MACE-MPA-0 (machine-learned potential) run on orthorhombic NbCrCSi (Pmm2) finished: enthalpy of formation = -0.06 eV/atom
rev-vdW-DF2 run on monoclinic PdAuSn6Bi2 (P2), +2.4% biaxial strain in the (100) plane finished: theoretical band gap E_g = 0.00 eV
DFT (r2SCAN) run on Hf2ZrS2Se4, free-standing 2D crystal (remark: without LO-TO splitting) finished: highest Γ-point phonon frequency = 304 cm^-1
DFT (PBE) run on CoClBr, sheet (remark: doubtful) finished: valence band maximum below the vacuum level = 5.68 eV
DFT (PBE) run on monoclinic TiSnS2Se2 (Cm), -1.2% uniaxial strain along [100] finished: theoretical band gap E_g = 0.00 eV
DFT (PBEsol) run on tetragonal Mn2Sb (dimanganese antimonide) (P4/nmm) (remark: not the ground state) finished: volume = 15.5 Å³ per atom; vs experimental value: volume 18.17 Å³/atom (diffraction)
DFT (PBEsol) run on rhombohedral GeSi7 (R3m) finished: cell parameter a = 3.863 Å, cell length c = 37.81 Å, density = 2.745 g/cm^3, average nearest-neighbour interatomic distance = 2.356 Å, shortest Ge–X distance (X in the first shell) = 2.377 Å, longest Ge–X distance (X = first-shell neighbor) = 2.399 Å
HSEsol run on theta-aluminum(III) oxide finished: theoretical band gap E_g = 6.18 eV; vs experimental value: band gap 7.4 eV (θ)